Simulation summary

tetragonal NiAuSi4 (space group P4/mmm), pressure: 3 GPa
functional: r²SCAN
remark: doubtful
electronic density of states near the Fermi level (within about 0.2 eV): 0.343 states/eV per atom

trigonal InBNSb (space group P3m1)
functional: PET-OMat-S (machine-learned potential)
ΔE_f: 0.1 eV/atom

orthorhombic La3Sc (space group Imm2), +1.2% strain applied along the [010] axis
functional: r²SCAN
lattice parameter a: 3.716 angstrom
b: 11.90 angstrom
c lattice constant: 6.251 angstrom
theoretical density: 5.546 g/cm3
mean nearest-neighbour (NN) spacing: 3.498 angstrom
shortest Sc nearest-neighbour distance: 3.477 angstrom

rhombohedral FeNi (space group R-3m)
functional: PET-OMat-S (machine-learned potential)
mean atomic volume: 11 Å³/atom
observed: FeNi (P4/mmm): volume 11.49 Å³/atom (diffraction)

GeSb2SeTe3, two-dimensional (2D) nanosheet, in-plane uniaxial ε = +3.6%, ⊥ shortest lattice translation, other dimensions kept constant
functional: PBE0@PBE
remark: doubtful
CBM depth below vacuum: 5.0 eV

VWO5 (space group I4mm), at 9 GPa
functional: r²SCAN+SOC
electronic density of states near the Fermi level (within about 0.2 eV): 0.290 states/eV per atom

cubic Sn (tin) (space group Pm-3m)
functional: DFT-LDA
Fermi velocity averaged over the Fermi surface: 13.87 10⁵ m/s

tetragonal ordered Sn0.5Ge0.5C7 (space group P-42m)
functional: GFN1-xTB (tight binding)
mean atomic volume: 7 Å³/atom

cubic lead titanate (space group Pm-3m)
functional: GGA-PBE
remark: doubtful
average electron effective mass: 0.70 m0

hexagonal SnSe (tin selenide) (space group P63/mmc)
functional: GGA-PBE
theoretical bandgap: 0.0 eV
observed: SnSe (orthorhombic, Pnma): band gap 0.9 eV

cubic Fe (iron) (space group Fm-3m), (110) biaxial strain, ε_∥ = +4.5%, ε_⊥ = 0
functional: GGA-PBEsol
mean nearest-neighbour (NN) spacing: 2.407 angstrom
shortest Fe nearest-neighbour distance: 2.407 angstrom
distance from iron to the furthest atom in its first coordination sphere: 2.516 angstrom

cuprite (cuprous oxide), shear strain of +3% between the [001] and [110] directions
functional: PBE+D3(BJ)
average electron effective mass: 0.94 m0
observed: unstrained Cu2O (Pn-3m): electron mass 0.99 m_e

brookite TiO2 (space group Pbca)
functional: vdW-DF-C09
theoretical bandgap: 2.3 eV
observed: band gap 3.2 eV (brookite, direct)

monoclinic Bi2Sb2SeTe5 (space group Cm), +1.5% strain applied along the [010] axis
functional: PBE+D3(BJ)
lattice parameter a: 19.92 angstrom
b: 4.347 angstrom
c lattice constant: 7.407 angstrom
theoretical density: 7.197 g/cm3
mean nearest-neighbour (NN) spacing: 2.994 angstrom
shortest Te nearest-neighbour distance: 2.964 angstrom

tetragonal silver indium sulfide, under biaxial strain of +2% in the (110) plane
functional: GGA-PBEsol
strain energy E_s: 4.889 meV atom⁻¹
⟨σ_∥⟩ (tension positive): 1.768 GPa

HfPt3Se8, sheet, +1.6% biaxial strain in its plane
functional: GFN1-xTB (tight binding)
theoretical bandgap: 0.7 eV